Simulation summary

[PBE+D3] Cu2 S1 Se3 Sn1 Zn1 (Cm), (001) in-plane biaxial strain of +2%: computed band gap = 0.00 eV; vs experimental value: Cu2ZnSn(S0.25Se0.75)4 (alloy, kesterite, I-4): optical gap = 1.1 eV (film, solar cell absorber, S/(S+Se) ratio by EDS, external quantum efficiency)
[vdW-DF-C09] Cu1 Ge1 H12 N2 O6 (P-1): computed band gap = 0.51 eV
[DFT (LDA)] Nb3WO8 (Cmmm): computed band gap = 0.00 eV
[GW (G₀W₀@PBE)] Al1 O3 Y1 (P3m1), pressurized to 2 GPa: computed band gap = 4.57 eV
[HSE06@PBE] lithium zinc thiophosphate (I-4), pressurized to 0.5 GPa: computed band gap = 3.78 eV; vs experimental value: LiZnPS4 (I-4) at ambient pressure: band gap = 3.38 eV (powder, optical gap)
[DFT (PBEsol)] C1 N3 Nb4 (Imm2), uniaxially strained by +3.6% along [010], zero transverse strain: computed band gap = 0.00 eV
[hybrid DFT (HSE06)] scandium orthotantalate (P-4m2): computed band gap = 4.17 eV
[PBE0@PBE] SrMg2Bi2 (P-3m1): computed band gap = 1.74 eV
[DFT (PBE)] Au1 Ir1 Ti6 (Pm-3): computed band gap = 0.00 eV
[DFT (r2SCAN)] Ge1 Mg1 O3 Sn1 (Pmm2), pressurized to 12 GPa: computed band gap = 0.27 eV
[r2SCAN+rVV10] ordered Ge₀.₆₂₅Sn₀.₃₇₅ (P3m1), uniaxially strained by -2.4% along [0001]: computed band gap = 0.00 eV
[DFT (LDA)] Zr4S3Se4Te (Cm): computed band gap = 0.00 eV
[hybrid DFT (HSE06)] S1 Se3 Si1 Sn1, 2D sheet, biaxial in-plane strain ε = +1.2%: computed band gap = 0.70 eV
[HSE03] Hf3 O8 Sn1 (Pmmm): computed band gap = 3.29 eV
[HSE06@PBE] carbon (R-3): computed band gap = 4.66 eV; vs experimental value: C (diamond, Fd-3m): band gap = 5.5 eV (298 K)
[revPBE] In4PAs3 (Pmm2): computed band gap = 0.00 eV
[hybrid DFT (HSE06)] La1 Na1 O6 Zr2 (P4/mmm), in the NaLaTi₂O₆ lattice: computed band gap = 4.90 eV
[LDA (VWN)] BaMgSeTe (R3m): computed band gap = 1.53 eV
[HSE06@PBE] Sr2HfSnO6 (P4/mmm): computed band gap = 4.02 eV
[AM05] Ge1 Si10 Sn1 (Cm), (100) in-plane biaxial strain of -3% (remark: doubtful: the gap is so narrow that the bands may be crossed or inverted): computed band gap = 0.10 eV
[DFT (PBEsol)] TiCrCSi (R3m): computed band gap = 0.00 eV
[DFT (PBE)] Ge5 Si1 (P3m1): computed band gap = 0.00 eV
[hybrid DFT (HSE06)] 1T-platinum disulphide, in the PtSe₂ lattice: computed band gap = 0.71 eV; vs experimental value: unstrained PtS2 (P-3m1): band gap = 0.7 eV (powder, quoted from Hulliger)
[HSE03] ZnSiO3 (Cm): computed band gap = 2.19 eV